Task: estimate the DFT-PBEsol result for GeO₆Si₂ in C2, #5.
Answer: volume 13.0 Å³/atom

Q: What does DFT-PBEsol give for CuH₂N in I4̄, #82 (external pressure of 2 GPa)?
A: The hole mass (harmonic mean over directions) is 2.398 m_e.

Q: What does DFT (r2SCAN) give for Ti3ZrO8 in P-4m2 (remark: doubtful)?
A: The hole mass (harmonic mean over directions) is 1.212 m_e.

Q: What does GW (G0W0@PBE) give for hexagonal diamond (carbon) (ε_biax = -0.8% in the (0001) plane)?
A: The calculated smallest direct gap is 6.778 eV.
When unstrained C (diamond, Fd-3m) is measured, the smallest direct gap is 7.3 eV (298 K).

Task: estimate the SevenNet-l3i5 (machine-learned potential) result for AuCe₂O₄ in I4/mmm, #139.
Answer: bulk modulus 150 GPa

Q: What does DFT (r2SCAN) give for Al₂Ga₂O₈Sn in C2/m, #12 (ε_biax = +1% in the (100) plane)?
A: The volume is 11.2 Å³/atom.

Task: estimate the DFT (LDA) result for L12 Rh₃Ta in Pm3̄m, #221.
Answer: density of states within about 0.2 eV of the Fermi level 0.518 states/eV per atom and mean Fermi velocity 5.456 10⁵ m/s

Task: estimate the Tersoff (force field) result for ordered Si₀.₅Ge₀.₅ in Pm, #6 ([001] axis strained uniaxially by -2%).
Answer: volume 21.0 Å³/atom

Q: What does DFT-PBEsol give for K3W4O12 in Im-3m?
A: The density of states within about 0.4 eV of the Fermi level is 0.174 states/eV per atom.

Q: What does DFT-PBE give for ordered Hf₀.₅Ti₀.₅C in P4/mmm, #123 (remark: without LO-TO splitting)?
A: The highest zone-center phonon is 644 cm-1.

Task: estimate the MACE-MPA-0+D3(BJ) (machine-learned potential) result for a 2D slab of CoNbS₄ (+1.5% uniaxial strain along the shortest lattice vector).
Answer: energy relative to the unstrained cell 2.300 meV/atom and uniaxial stress, positive in tension 1.678 N/m

Task: estimate the DFT (LDA) result for rock-salt sodium hydride ([001] axis strained uniaxially by +2.4%).
Answer: energy relative to the unstrained cell 1.139 meV/atom and uniaxial stress, positive in tension 1.138 GPa

Task: estimate the PBE+U result for CrCsO₄Tm in Imm2, #44.
Answer: formation energy -2.64 eV/atom

Task: estimate the hybrid DFT (HSE06) result for PbFCl in P63/mmc (-1% uniaxial strain along [0001]).
Answer: calculated smallest direct gap 4.627 eV
Measurements on unstrained PbFCl (P4/nmm) find a band gap of 5.2 eV (single crystal, reflection spectroscopy).

Q: What does EAM (force field) give for Co₂PdPt in Pmmm, #47 (ε_biax = +1.5% in the (001) plane)?
A: The volume is 13.2 Å³/atom.

Task: estimate the optB88-vdW result for ReS₂Se₂W in P6̄m2, #187 (ε_biax = +0.75% in the (0001) plane).
Answer: volume 19.7 Å³/atom

Q: What does MACE-MPA-0 (machine-learned potential) give for inverse perovskite Ba₃OPb?
A: The bulk modulus is 35 GPa.

Q: What does DFT-PBE give for Hg₂MgSeTe₂ in P3m1, #156 (under +2.25% shear between [0001] and [112̄0])?
A: The energy relative to the unstrained cell is 0.607 meV/atom and the shear stress is 0.256 GPa.

Q: What does optB88-vdW give for elemental mercury in I4/mmm, #139?
A: The volume is 28.9 Å³/atom.
When Hg (P21/c) is measured, the volume is 45.13 Å³/atom (diffraction).

Q: What does DFT-PBEsol give for Ti4CN3 in R-3m (-3% biaxial strain in the (0001) plane)?
A: The strain normal to the (0001) plane is 1.896 %.

Q: What does PET-OMat-S (machine-learned potential) give for BiCeLi in F4̄3m, #216?
A: The formation energy is -0.40 eV/atom.

Q: What does GFN1-xTB (tight binding) give for ordered AlP₀.₆As₀.₄ in I4̄m2, #119 (ε_biax = -0.75% in the (110) plane)?
A: The volume is 21.3 Å³/atom.

Q: What does DFT-PBE give for CPbSiSn in P3m1, #156?
A: The density is 7.158 g/cm³, the mean distance to the nearest neighbour is 2.399 Å, the lattice constant a is 3.320 Å, the lattice constant c is 17.79 Å and the mean distance from the Pb site to its first shell of neighbours is 3.188 Å.

Q: What does B3PW91 give for ordered Hg₀.₅Cd₀.₅S in P6₃mc, #186 (under +1.5% shear between [0001] and [112̄0])?
A: The calculated band gap is 1.34 eV.